DFT results

CuAu-ordered InGaSb2, (001) in-plane biaxial strain of -2% by PET-OMAD-S+D3(BJ) (machine-learned potential) → cell volume per atom 29.8 Å^3/atom
SnTiI8 in P2, no. 3 by PET-OMAD-S+D3(BJ) (machine-learned potential) → cell volume per atom 34.1 Å^3/atom
Mg2CdGe3O6 in Cm, no. 8 by DFT (PBEsol) → cell volume per atom 14.0 Å^3/atom
WC-type MoN in P-6m2 by PBE+D3(BJ) → cell volume per atom 10.0 Å^3/atom [expt.: MoN (P63mc): volume = 10.01 Å³/atom (diffraction)]
Mo4AlC3 in P63/mmc, no. 194, uniaxial [11-20] strain of +3% by PET-OMAD-S (machine-learned potential) → cell volume per atom 11.8 Å^3/atom
YGaN2 in P-4m2, no. 115, uniaxial [001] strain of -1.5% by DFT (PBE) → cell volume per atom 14.9 Å^3/atom
CoPtPd2Si4 in Pm, +2% uniaxial strain along [010] by DFT (PBEsol) → cell volume per atom 13.9 Å^3/atom
Hf2SnSiO8 in Pm, no. 6 by PET-OMat-S (machine-learned potential) → cell volume per atom 11.5 Å^3/atom
CdZn3Sn2O8 in Imm2, no. 44 by MACE-MPA-0 (machine-learned potential) → cell volume per atom 12.7 Å^3/atom
cubic perovskite lead titanate, relaxed from Pmmm by DFT (PBEsol) → cell volume per atom 12.1 Å^3/atom [expt.: PbTiO3 (P4mm): volume = 12.68 Å³/atom (298 K, diffraction)]
Ge3Sc2Se3Te3 in C2/m, no. 12 by SevenNet-l3i5 (machine-learned potential) → cell volume per atom 25.6 Å^3/atom
monoclinic gadolinium oxide in C2/m, no. 12 by CHGNet 0.3.0 (machine-learned potential) → cell volume per atom 14.8 Å^3/atom [expt.: Gd2O3 (Ia-3): volume = 15.80 Å³/atom (293 K, diffraction)]
tetragonal WSi2 in I4/mmm, -1% biaxial strain in the (100) plane by MACE-MPA-0 (machine-learned potential) → cell volume per atom 13.3 Å^3/atom [expt.: unstrained WSi2 (I4/mmm): volume = 13.48 Å³/atom (diffraction)]
SiGe9 in Imm2, no. 44, (100) in-plane biaxial strain of -1.5% by GFN1-xTB (tight binding) → cell volume per atom 23.7 Å^3/atom
MgCd3O4 in Cm, no. 8, pressure: 5 GPa by revPBE → cell volume per atom 15.4 Å^3/atom
tungsten phosphide (WP) in I41md, no. 109 by CHGNet 0.3.0 (machine-learned potential) → cell volume per atom 14.5 Å^3/atom [expt.: WP (Pnma): volume = 14.39 Å³/atom (diffraction)]
AuAg in Pm-3m, no. 221 by WC → cell volume per atom 17.2 Å^3/atom
Nb2W2Mo in I4/mmm, no. 139 by SCAN → cell volume per atom 16.4 Å^3/atom
SnGe7Se8 in Cm, no. 8, uniaxial [100] strain of +2% by rev-vdW-DF2 → cell volume per atom 24.2 Å^3/atom
Ge2SiC in R3m, at 8 GPa by MACE-MPA-0 (machine-learned potential) → cell volume per atom 14.3 Å^3/atom
CdPd in Pm-3m by DFT (PBE) → cell volume per atom 17.6 Å^3/atom [expt.: CdPd (P4/mmm): volume = 16.64 Å³/atom (diffraction)]
Li4Cr3AlO8 in C2, no. 5 by PBE+U → cell volume per atom 9.0 Å^3/atom
tin dioxide (SnO2) in Fd-3m, no. 227, pressure: 1.5 GPa by rigid-ion Morse (force field) → cell volume per atom 28.4 Å^3/atom [expt.: SnO2 (P42/mnm) at ambient pressure: volume = 11.91 Å³/atom (diffraction)]
WMo3S8 in Pmm2, no. 25 by GFN1-xTB (tight binding) (remark: doubtful: it relaxed to a cell whose proportions differ from the given one's by over 8%) → cell volume per atom 17.6 Å^3/atom